We ran GGA-PBEsol on TaCuNiAl (P4mm) and found that its resistivity ρ at 300 K is 18.8 uOhm cm.
We ran GGA-PBEsol on the titanium tungsten nitride TiWN (#109) and found that its resistivity ρ at 300 K is 40.1 uOhm cm.
We ran r²SCAN on hexagonal TaB2 and found that its resistivity ρ at 300 K is 11.7 uOhm cm. In experiments on it, the resistivity is 37 μΩ cm (hexagonal).
When RuO2 (P42/mnm) is calculated with r²SCAN, the resistivity ρ at 300 K is 32.6 uOhm cm. In the lab, RuO2 (P42/mnm) shows a resistivity of 35 μΩ cm (rutile, single crystal, 295 K).
We ran r²SCAN on alpha-Al (under uniaxial strain of +1% in the [110] direction, other dimensions fixed) and found that its resistivity ρ at 300 K is 2.2 uOhm cm. In experiments on unstrained Al (Fm-3m), the resistivity is 2.65 μΩ cm (bulk metal).
We ran GGA-PBEsol on D022 TiAl3 (+1.5% (001) biaxial strain, out-of-plane dimension fixed) and found that its resistivity ρ at 300 K is 11.6 uOhm cm. Experiment gives TiAl3 (I4/mmm) a resistivity of 20 μΩ cm (film, approximate value).
When intermetallic CuPd (#221) (in the unit cell of BePd) is calculated with r²SCAN, the resistivity ρ at 300 K is 2.4 uOhm cm.
We ran r²SCAN on the tungsten silicide WSi (#187) and found that its resistivity ρ at 300 K is 14.5 uOhm cm.
We ran GGA-PBEsol on delta-Ni2Al3 (#164) and found that its resistivity ρ at 300 K is 5.2 uOhm cm.
When B20 PtAl (#198) (pressure: 1.5 GPa) is calculated with GGA-PBEsol, the resistivity ρ at 300 K is 24.2 uOhm cm. Experimentally, PtAl (cubic chiral B20 (FeSi type), P213) at ambient pressure has a resistivity of 51 μΩ cm (single crystal, 300 K, electrical transport).
When alpha-Zr is calculated with r²SCAN, the resistivity ρ at 300 K is 42.0 uOhm cm. In the lab, Zr (P63/mmc) shows a resistivity of 42.9 μΩ cm (298 K).
We ran GGA-PBEsol on TiTaN2 (P-6m2) (on the lattice of HfTaN2) and found that its resistivity ρ at 300 K is 37.0 uOhm cm.